First-principles data

crystal	space group	case	measured	functional	remark	result
RbTe2Se6	R-3m	at 2 GPa	-	r2SCAN	-	lattice constant a 9.272 Å; lattice constant c 23.77 Å; density 4.586 g/cm³; mean distance to the nearest neighbour 2.692 Å; shortest distance from Te to its first shell of neighbours 2.664 Å; longest distance from Te to its first shell of neighbours 2.949 Å
GaSc₅N₆	Amm2	(001)-plane biaxial strain: -1.5%, cell clamped out of plane	-	PBEsol	-	hole mass (harmonic mean over directions) 0.369 m_e; energy relative to the unstrained cell 7.489 meV/atom; mean in-plane stress, positive in tension -6.168 GPa
tin antimonide (SnSb)	P4/mmm	uniaxial ε_[110] = +1.5%, ε⊥ = 0	-	PBE+D3(BJ)	doubtful	mean Fermi velocity 11.63 10⁵ m/s; energy relative to the unstrained cell 1.352 meV/atom
HfTi2Ni3Sn3	Imm2	-0.8% uniaxial strain along [001]	-	PBE	-	volume 18 Å³ per atom
C	Fd-3m	-	band gap 5.47 eV (diamond, undoped)	GW (G₀W₀@LDA)	-	computed band gap 5.6 eV
Li₂PtC₂	P3̄m1	-	-	r2SCAN	-	lattice constant a 3.844 Å; lattice constant c 5.186 Å; density 5.831 g/cm³; mean distance to the nearest neighbour 1.805 Å; shortest distance from C to its first shell of neighbours 1.262 Å; longest distance from C to its first shell of neighbours 1.262 Å
BiPd	Cmc21	-	volume 20.90 Å³/atom (diffraction)	PBEsol	-	volume 21 Å³ per atom
cubic antiperovskite La₃AlN	-	-	-	r2SCAN	doubtful: it includes the strain energy of another functional's geometry	formation energy -0.9 eV per atom
CoPd	R3̄m	-	CoPd (phase not stated): saturation moment per atom 1.16 μB	PW91	-	magnetic moment 1.1 μB per atom
Sn₂GeSiO₈	I4̄	-	-	SevenNet-l3i5+D3(BJ) (machine-learned potential)	without LO-TO splitting	highest zone-center phonon 844 cm⁻¹
Ta₂SbVO₁₀	Pm	10 GPa	-	LDA	-	lattice constant a 6.032 Å; lattice constant b 3.644 Å; lattice constant c 7.007 Å; density 7.511 g/cm³; mean distance to the nearest neighbour 1.869 Å; shortest distance from O to its first shell of neighbours 1.769 Å
ordered Mg₀.₅Zn₀.₅Au₃	P4/mmm	-	-	PET-OMAD-S (machine-learned potential)	without LO-TO splitting	highest zone-center phonon 233 cm⁻¹